Calculated properties

Si₂₀H₄₆N₂O₂Zn₂ (space group P1̄, #2)
functional: SevenNet-l3i5+D3(BJ) (machine-learned potential)
remark: doubtful: it relaxed to a cell whose proportions differ from the given one's by over 8%
heat of formation: -0.07 eV atom⁻¹

tungsten mononitride (space group Pnma, #62)
functional: HSE06 hybrid DFT
volume: 10.0 Å³/atom
experiment: WN (P-6m2): volume = 10.23 Å³/atom (diffraction)

silver aluminum telluride (space group Amm2, #38)
functional: DFT (PBEsol)
bulk modulus B: 47 GPa

NaSrHgBi (space group F4̄3m, #216), biaxial ε∥ = -4.5%, (001) plane
functional: mTASK
remark: doubtful
harmonic mean of the directional hole effective masses: 0.220 m0

Au4AlGa3Te8 (space group P1), on the lattice of Ag4AlGa3Te8
functional: DFT (PBEsol)
remark: doubtful: the gap is so narrow that the bands may be inverted
harmonic mean of the directional hole effective masses: 0.363 m0

Nb₃VCr₂Co₂ (space group Cmmm, #65)
functional: HSE06 hybrid DFT
remark: doubtful: it includes the strain energy of another functional's geometry
ΔE relative to the I4mm configuration: -35.84 meV/atom

mercury sulfide (space group P3m1, #156)
functional: PET-OMat-S (machine-learned potential)
volume: 27.0 Å³/atom
experiment: HgS (F-43m): volume = 25.05 Å³/atom (diffraction)

InGeP (space group P6₃mc, #186), -4.5% equibiaxial strain in (112̄0), other strain components zero
functional: DFT (PBEsol)
electronic density of states near the Fermi level (within about 0.2 eV): 0.408 states/eV per atom
avg. in-plane stress (+ = tension): -5.924 GPa